{"compound": "Zn2CoTa2O8", "space_group": "C2/c", "method": "r2SCAN", "remark": "without scattering by spins", "lattice thermal conductivity κa at 300 K from r2SCAN BTE calculations [W/m-K]": 3.26, "lattice contribution to the thermal conductivity along b at 300 K (Boltzmann transport, r2SCAN meta-GGA) [W/m-K]": 3.45, "c-axis phonon thermal conductivity κph at T = 300 K (Boltzmann transport equation, r²SCAN meta-GGA) [W/m-K]": 5.12, "isotropic average of the lattice thermal conductivity tensor at 300 K without isotopic disorder (phonon Boltzmann equation, r2SCAN meta-GGA) [W/m-K]": 3.96, "r2SCAN phonon thermal conductivity κph in the direction of best heat conduction at 300 K [W/m-K]": 5.13}
{"compound": "(0001)-oriented VMgB4 surface", "space_group": "P6/mmm", "method": "PBEsol", "surface energy [J/m^2]": 1.7}
{"compound": "Li3F2", "space_group": "R-3m", "method": "r2SCAN+rVV10", "total magnetic moment per atom [μ_B/atom]": 0.0}
{"compound": "CdCaO2", "space_group": "R-3m", "experiment": "Cd0.5Ca0.5O (alloy, Fm-3m): optical gap = 2.83 eV", "method": "HSE06", "calculated VBM–CBM gap [eV]": 3.4}
{"compound": "(010)-oriented PbRb4P2Se8 surface", "space_group": "Ibam", "method": "r2SCAN+rVV10", "surface energy [J/m^2]": 0.3}
{"compound": "Tl2SiSe3", "space_group": "P-1", "method": "Boltzmann equation in r2SCAN", "r2SCAN average phonon linewidth-to-frequency ratio at 300 K [%]": 12.2}
{"compound": "Na2GeS3", "space_group": "P-1", "method": "r2SCAN+rVV10", "shear modulus G [GPa]": 14, "Young's modulus (Y) [GPa]": 35}
{"compound": "In2Zn3O6", "space_group": "P1", "method": "r2SCAN", "calculated Kane energy EP of the lowest direct interband transition [eV]": 1.57}
{"compound": "(001)-oriented Ir5Y6 surface", "space_group": "Immm", "system": "another cut", "method": "r2SCAN+rVV10", "surface energy [J/m^2]": 1.6}
{"compound": "Ta2ZrC3", "space_group": "Immm", "method": "r2SCAN", "ħω_p (r²SCAN) [eV]": 6.79, "r2SCAN resistivity of a square wire of width 8 nm at 300 K [uOhm cm]": 26.6, "phonon contribution to the resistivity at 77 K (Ziman formula, r2SCAN meta-GGA) [uOhm cm]": 2.69, "Drude momentum relaxation time at T = 300 K calculated with r²SCAN [fs]": 5.4, "phonon-limited temperature coefficient of resistivity α (r2SCAN, 300 K) [% per K]": 0.418, "r2SCAN electrical resistivity anisotropy ratio (max/min)": 1.13}
{"compound": "Cd2MgSe3", "space_group": "Imm2", "method": "DD-r2SCANH with spin-orbit coupling", "calculated VBM–CBM gap [eV]": 2.6}
{"compound": "(130)-oriented ScCuBaS3 surface", "space_group": "Cmcm", "method": "r2SCAN", "ionization potential [eV]": 4.0}
{"compound": "Cd2MgTb3", "space_group": "Cmmm", "method": "r2SCAN", "B0 [GPa]": 54}
{"compound": "gallium(III) telluride", "space_group": "Cc", "method": "PBEsol", "average volume per atom [Å^3/atom]": 31}
{"compound": "Ru6Nb2B", "space_group": "Fm-3m", "method": "r2SCAN", "lowest principal value of ρe-ph at 300 K from the r2SCAN functional [uOhm cm]": 18.40, "r2SCAN electrical resistivity anisotropy ratio (max/min)": 1.00, "phonon contribution to the resistivity at 77 K (Ziman formula, r2SCAN meta-GGA) [uOhm cm]": 2.33, "phonon-limited temperature coefficient of resistivity α (r2SCAN, 300 K) [% per K]": 0.378, "Drude momentum relaxation time at T = 300 K calculated with r²SCAN [fs]": 10.6, "ħω_p (r²SCAN) [eV]": 5.01}
{"compound": "Nb3Te4S2", "space_group": "C2/m", "method": "r2SCAN", "E_form [eV atom⁻¹]": -0.8}